ZrTiN₂ [Pmmn, No. 59]; PBEsol; formation enthalpy: -1.91 eV/atom
MgTi [Cmme]; PBEsol; volume: 19.0 Å3/atom
Pd₃In [Pm3̄m, No. 221], (111)-plane biaxial strain: -1.5%; HSE06 (remark: without LO-TO splitting); highest optical phonon frequency at Γ: 207 cm^-1
RbAuH₂I₄ [I222, No. 23], in the RbAgH₂I₄ lattice; PBEsol (remark: without LO-TO splitting); highest optical phonon frequency at Γ: 793 cm^-1
ScGaN2 [P2/m]; PET-OMat-S (machine-learned potential); formation enthalpy: -0.96 eV/atom
Si7C5 [P31m]; HSEsol; calculated bandgap: 2.19 eV
AlNiP [P4/nmm, No. 129]; optB86b-vdW; calculated bandgap: 0.00 eV
PtPdCo₃Ni [R3m, No. 160]; r²SCAN; magnetization M: 1.20 μB/atom
Hf₂SnVSe₈ [P3m1, No. 156]; PBEsol+DMFT; calculated bandgap: 0.00 eV
LaScS₃ [Cmcm, No. 63]; HSE06; calculated lowest direct band-gap energy E_dir: 1.862 eV
Ti₃NbC₃N [Amm2, No. 38]; PBEsol; DOS within ~0.2 eV of E_F: 0.323 states/eV per atom; Voigt–Reuss–Hill shear modulus: 210.1 GPa; isotropic Young's modulus in the Voigt–Reuss–Hill (VRH) scheme: 507.2 GPa; Poisson's ratio ν_H in the Hill approximation: 0.207; isotropic aggregate V_P: 9.801 km s⁻¹; polycrystalline transverse sound velocity: 5.959 km s⁻¹
Sn₂GeSiO₈ [C2/m, No. 12]; HSE06; calculated bandgap: 3.48 eV
Ta₂MnFeRu₄ [I4/mmm, No. 139]; PBEsol; formation enthalpy: -0.15 eV/atom
YHfPt₄Ge₂ [P6̄m2, No. 187]; LDA; formation enthalpy: -0.96 eV/atom
Hf₂Zr₂C [P3̄m1, No. 164]; WC; calculated bandgap: 0.00 eV
Cu3Au-type Mn₃Ge, +1.2% axial strain in the [001] direction; SCAN+rVV10; DOS within ~0.2 eV of E_F: 0.746 states/eV per atom; Fermi-surface average of v_F: 1.549 10⁵ m/s; spin polarisation in the vicinity of the Fermi level: -72.41 %; maximum site-projected spin moment: 2.337 μB; vs experiment: unstrained Mn3Ge (Pm-3m): ordered moment 0.87 μB (powder, for Mn, saturation magnetisation per Mn)
Mg₅VO₆ [C2/m, No. 12]; r²SCAN; maximum site-projected spin moment: 2.374 μB
Ag₂FeBr₄ [Cmmm, No. 65]; r²SCAN; formation enthalpy: -0.66 eV/atom
BeMn₃Se₄ [Cm, No. 8]; HSEsol (remark: doubtful); hole conductivity effective mass (directional harmonic mean): 0.951 m_e
InAl₅P₆ [P3m1, No. 156]; HSE06; calculated bandgap: 2.09 eV
W₃N₂ [R3̄c, No. 167]; PBEsol; DOS within ~0.2 eV of E_F: 0.475 states/eV per atom
chair graphane (CH); r2SCAN+rVV10; mass density: 1.712 g/cm^3; mean nearest-neighbour distance: 1.107 angstrom; unit-cell parameter a: 2.526 angstrom; lattice parameter c: 4.569 angstrom; average distance from the C site to its first coordination shell: 1.107 angstrom
TaPt₆Al [P4/mmm, No. 123]; r²SCAN; lowest Γ-point phonon frequency excluding acoustic modes (imaginary reported as negative): 84.94 cm^-1
CaSn₂ [P3̄m1, No. 164], under uniaxial strain of +4.5% in the [112̄0] direction, other dimensions fixed; PET-OMat-S (machine-learned potential) (remark: without LO-TO splitting); highest optical phonon frequency at Γ: 144 cm^-1
3R-CuAlO₂, +3% biaxial (101̄0) strain at constant perpendicular cell length; r²SCAN; lowest Γ-point phonon frequency excluding acoustic modes (imaginary reported as negative): 159.5 cm^-1; average high-frequency dielectric constant: 5.201; long-wavelength refractive index n_∞ averaged over polarisation directions: 2.281; vs experiment: unstrained CuAlO2 (R-3m): electronic permittivity 5.1 (single crystal, in the basal plane, fit to refractive-index dispersion from interference fringes)
Ge₃S₄Se₂ [P3m1, No. 156]; r2SCAN+D3(BJ) (remark: without LO-TO splitting); highest optical phonon frequency at Γ: 398 cm^-1
Ca₂YCu₃ [P4/mmm, No. 123], in the Ca₂YZn₃ lattice; HSE06; calculated bandgap: 0.00 eV
Li₂Ba₂SbBi [P6̄m2, No. 187]; SG4; bulk modulus: 31 GPa
La3O4I [P4/mmm]; PET-MAD-S 1.6 (machine-learned potential); volume: 20.6 Å3/atom
LiIn₂NbO₆ [R3, No. 146]; PBEsol; static relative permittivity: 17.4
Ni₂Cu₂Al [I4/mmm, No. 139]; PBEsol; DOS within ~0.2 eV of E_F: 0.438 states/eV per atom
AgVF₆ [C2/m, No. 12]; WC (remark: doubtful); hole conductivity effective mass (directional harmonic mean): 1.554 m_e